Formula, Symmetry, Case, measured, Method, Remark, Result
Hf2ZrNbO8, "P-4m2, no. 115", biaxially strained by +1.2% in the (001) plane, -, PET-OMat-S (machine-learned potential), -, E_strain 5.328 meV atom⁻¹; avg. in-plane stress (+ = tension) 6.227 GPa
InGa2N3, "I-4m2, no. 119", biaxially strained by +1% in the (001) plane, -, GW (G0W0@PBE), -, theoretical minimum direct band gap 1.373 eV
Co3Ni2Si10, "C2/m, no. 12", biaxially strained by -2.4% in the (001) plane, -, DFT-PBE, -, electronic DOS in a window of about ±0.4 eV centered on the Fermi energy 0.217 states/eV per atom; E_strain 12.50 meV atom⁻¹; avg. in-plane stress (+ = tension) -6.681 GPa
wurtzite AlAs, -, -, "AlAs (F-43m): longitudinal speed of sound 5.7 km/s (approximate, derived from GaAs/AlAs superlattice line frequencies with elastic model, along growth axis, Raman folded acoustic phonons); AlAs (sphalerite, F-43m): Debye temperature 417 K; AlAs (zincblende, F-43m): Poisson's ratio 0.3, Vickers hardness 5 GPa", GFN1-xTB (tight binding), -, elastic stiffness c44 22.07 GPa; Poisson's ratio (Voigt–Reuss–Hill average) 0.321; Vickers hardness predicted by an empirical model 4.142 GPa; longitudinal sound speed in the polycrystalline material 5.159 km/s; transverse acoustic velocity v_T in polycrystalline form 2.652 km/s; elastic-constant Debye temperature T_D 317.1 K
LuAuAl, F-43m, -, -, MACE-MPA-0 (machine-learned potential), -, ΔE_f -0.62 eV atom⁻¹
ordered Cd0.5Hg0.5Te, "P3m1, no. 156", -, -, Stillinger-Weber (force field), -, B_0 42 GPa
HfSnTe4, "I-4, no. 82", -, -, optB88-vdW, -, theoretical minimum direct band gap 0.582 eV
Na2GeS3, "Cmc21, no. 36", -, "Na2GeS3 (monoclinic, P21/c): density 2.6 g/cm³ (calculated from lattice parameters, X-ray)", DFT-r2SCAN, -, ρ 2.393 g/cc; avg. NN distance r_NN 2.389 Å; unit cell dimension a 13.15 Å; b-axis length 7.732 Å; c 5.864 Å; avg. NN distance at the Na site (4 neighbors) 2.813 Å
VWP2Cl2, "P-6m2, no. 187", -, -, PBE+D3(BJ), "doubtful: the k-mesh, or the interpolation on it, may be too coarse", electronic DOS in a window of about ±0.2 eV centered on the Fermi energy 0.699 states/eV per atom
ordered GaP0.5As0.5, "Cm, no. 8", same cell size and shape as In2PAs, -, DFT-PBE, -, B_0 17 GPa
Co, "Fd-3m, no. 227", -, "Co (hexagonal, P63/mmc): bulk modulus 189.8 GPa (single crystal, 298 K, adiabatic, from single-crystal elastic constants, Voigt average)", PET-OMat-S (machine-learned potential), -, B_0 173 GPa
WMoN2, C2/m, +0.8% uniaxial strain along [010], -, vdW-DF-cx, -, electronic DOS in a window of about ±0.4 eV centered on the Fermi energy 0.443 states/eV per atom
ZrSSe, "R3m, no. 160", -, -, r2SCAN+D3(BJ), doubtful, c 18.98 Å
NbVN2, "Pmm2, no. 25", biaxially strained by +2.25% in the (001) plane, -, PET-OMat-S (machine-learned potential), -, E_strain 22.17 meV atom⁻¹; avg. in-plane stress (+ = tension) 15.23 GPa
rock-salt VN, Fm-3m, -, -, PET-OMAD-S (machine-learned potential), without LO-TO splitting, highest Γ-point phonon frequency 403 1/cm
2H-CuInO2, -, -, CuInO2 (R-3m): volume 13.60 Å³/atom (diffraction), PET-MAD-S 1.6 (machine-learned potential), -, volume 13.6 Å³ per atom